Simulation summary

[rVV10] BP (P-6m2), -3% uniaxial strain along [1-100], other dimensions held (remark: without LO-TO splitting): top zone-centre optical mode = 1019 1/cm; vs experimental value: unstrained BP (zinc blende, F-43m): highest zone-centre phonon 794 cm⁻¹ (300 K, Raman scattering)
[DFT (PBEsol)] cubic NbMoNiAl (F-43m, cubic): E_f = -0.1 eV/atom